Calculated properties

SevenNet-l3i5+D3(BJ) (machine-learned potential) gives CaZr₂TeO₈ (space group Cmmm, #65) (biaxially strained by -3% in the (001) plane) (remark: without LO-TO splitting) a highest-frequency Γ mode without LO–TO splitting of 837 cm⁻¹.
HSE06 predicts that ordered BaAgAs₀.₅Sb₀.₅ (space group P6̄m2, #187) (remark: without LO-TO splitting) has a highest-frequency Γ mode without LO–TO splitting of 162 cm⁻¹.
HSE06 gives Zr₂FeIn (space group P4/mmm, #123) (remark: doubtful: it relaxed to a cell whose proportions differ from the given one's by over 8%; without LO-TO splitting) a highest-frequency Γ mode without LO–TO splitting of 178 cm⁻¹.
r2SCAN predicts that AlBN₂ (space group Pmn2₁, #31) (remark: without LO-TO splitting) has a highest-frequency Γ mode without LO–TO splitting of 997 cm⁻¹.
PET-OMAD-S (machine-learned potential) gives CaSi₂ (space group P4₃32, #212) (remark: without LO-TO splitting) a highest-frequency Γ mode without LO–TO splitting of 466 cm⁻¹. In experiments on CaSi2 (layered Zintl phase, R-3m), the highest zone-centre phonon is 415 cm⁻¹ (powder, Raman spectroscopy).
SevenNet-0 (machine-learned potential) gives TiCu₃ (space group Pm3̄m, #221) (remark: without LO-TO splitting) a highest-frequency Γ mode without LO–TO splitting of 237 cm⁻¹.
rev-vdW-DF2 predicts that ordered Hf₀.₅Zr₀.₅Se₁.₅Te₀.₅ (space group P3m1, #156) (uniaxial [11̄00] strain of -2.25%) (remark: without LO-TO splitting) has a highest-frequency Γ mode without LO–TO splitting of 252 cm⁻¹.
EAM (force field) gives Zr₆WPt (space group I4/mmm, #139) (4.5 GPa) (remark: doubtful: it relaxed to a cell whose proportions differ from the given one's by over 8%; without LO-TO splitting) a highest-frequency Γ mode without LO–TO splitting of 216 cm⁻¹.
optB88-vdW gives MgSnO₃ (space group P2₁/m, #11) (uniaxial [010] strain of -2.4%) (remark: without LO-TO splitting) a highest-frequency Γ mode without LO–TO splitting of 685 cm⁻¹.
r2SCAN predicts that Ga2Al2As3Sb (space group C2) (-3% biaxial strain in the (001) plane) (remark: without LO-TO splitting) has a highest-frequency Γ mode without LO–TO splitting of 375 cm⁻¹.
r2SCAN predicts that Cs₄Sn₃PbSb₄ (space group P3m1, #156) (biaxially strained by -0.8% in the (101̄0) plane) (remark: without LO-TO splitting) has a highest-frequency Γ mode without LO–TO splitting of 161 cm⁻¹.
PBEsol gives Pb₂MgSe₃ (space group P3̄m1, #164) (remark: without LO-TO splitting) a highest-frequency Γ mode without LO–TO splitting of 226 cm⁻¹.
HISS gives RuPdZn₂ (space group Fm3̄m, #225) (remark: without LO-TO splitting) a highest-frequency Γ mode without LO–TO splitting of 226 cm⁻¹.
PBEsol gives PdAl₂F₆ (space group Fm3̄m, #225) (in the PdTl₂F₆ lattice) (remark: without LO-TO splitting) a highest-frequency Γ mode without LO–TO splitting of 578 cm⁻¹.
PET-OMAD-S+D3(BJ) (machine-learned potential) gives ClF₅ (space group Cmc2₁, #36) (remark: doubtful: it relaxed to a cell whose proportions differ from the given one's by over 8%; without LO-TO splitting) a highest-frequency Γ mode without LO–TO splitting of 738 cm⁻¹.
WC predicts that Mg₃La (space group Pm3̄m, #221) (remark: without LO-TO splitting) has a highest-frequency Γ mode without LO–TO splitting of 220 cm⁻¹.
r2SCAN gives InSbO₂ (space group P6₃/mmc, #194) (remark: without LO-TO splitting) a highest-frequency Γ mode without LO–TO splitting of 526 cm⁻¹.
PBEsol predicts that HfAgSn₂ (space group P4/mmm, #123) (remark: without LO-TO splitting) has a highest-frequency Γ mode without LO–TO splitting of 165 cm⁻¹.
MACE-MPA-0 (machine-learned potential) predicts that BiSe (space group Fm3̄m, #225) (remark: without LO-TO splitting) has a highest-frequency Γ mode without LO–TO splitting of 43 cm⁻¹. As measured, BiSe (P-3m1) has a highest zone-centre phonon of 156 cm⁻¹ (single crystal, Raman at room temperature).
PET-OMat-S (machine-learned potential) predicts that ordered In₀.₂Ga₀.₈P (space group R3m, #160) (remark: without LO-TO splitting) has a highest-frequency Γ mode without LO–TO splitting of 373 cm⁻¹.
LDA predicts that β-MoSi₂ (space group P6₂22, #180) (shear strain of +5.4% between the [11̄00] and [0001] directions) (remark: without LO-TO splitting) has a highest-frequency Γ mode without LO–TO splitting of 426 cm⁻¹. In experiments on unstrained MoSi2 (I4/mmm), the highest zone-centre phonon is 440 cm⁻¹ (Raman scattering).
PET-MAD-S 1.6 (machine-learned potential) gives TaP₂ (space group P6/mmm, #191) (remark: doubtful: it relaxed to a cell whose proportions differ from the given one's by over 8%; without LO-TO splitting) a highest-frequency Γ mode without LO–TO splitting of 245 cm⁻¹.
SevenNet-0+D3(BJ) (machine-learned potential) predicts that BaHfN₂O₈ (space group C2/m, #12) (remark: without LO-TO splitting) has a highest-frequency Γ mode without LO–TO splitting of 1088 cm⁻¹.
r2SCAN predicts that FeGa2Te4 (space group P-42m) (-1.2% uniaxial strain along [001]) (remark: not the ground state; without LO-TO splitting) has a highest-frequency Γ mode without LO–TO splitting of 227 cm⁻¹.
MACE-MPA-0+D3(BJ) (machine-learned potential) predicts that HfS (space group I41md) (-3% biaxial strain in the (001) plane, other dimensions held) (remark: without LO-TO splitting) has a highest-frequency Γ mode without LO–TO splitting of 352 cm⁻¹.
PBEsol gives EuAgSeF (space group P4/nmm) (+3% uniaxial strain along [110], other dimensions held) (remark: without LO-TO splitting) a highest-frequency Γ mode without LO–TO splitting of 269 cm⁻¹.
SevenNet-0 (machine-learned potential) gives CuCd₂InSe₄ (space group Cm, #8) (biaxially strained by +1% in the (010) plane) (remark: without LO-TO splitting) a highest-frequency Γ mode without LO–TO splitting of 182 cm⁻¹.
PBEsol gives Ga3AsBi2 (space group Cmc21) (remark: without LO-TO splitting) a highest-frequency Γ mode without LO–TO splitting of 242 cm⁻¹.
PBEsol gives GaNbO₄ (space group C2/m, #12) (+1.5% biaxial strain parallel to (001), zero out-of-plane strain) (remark: without LO-TO splitting) a highest-frequency Γ mode without LO–TO splitting of 882 cm⁻¹.
r2SCAN gives Gd₃CuO₆ (space group P1̄, #2) (remark: without LO-TO splitting) a highest-frequency Γ mode without LO–TO splitting of 633 cm⁻¹.
HSE06 predicts that Mg₃CdHg₂Te₆ (space group C2/m, #12) (remark: without LO-TO splitting) has a highest-frequency Γ mode without LO–TO splitting of 234 cm⁻¹.
PBEsol predicts that Mg₂CaBN₃ (space group P6₃/mmc, #194) (-1.5% biaxial strain parallel to (0001), zero out-of-plane strain) (remark: without LO-TO splitting) has a highest-frequency Γ mode without LO–TO splitting of 1737 cm⁻¹.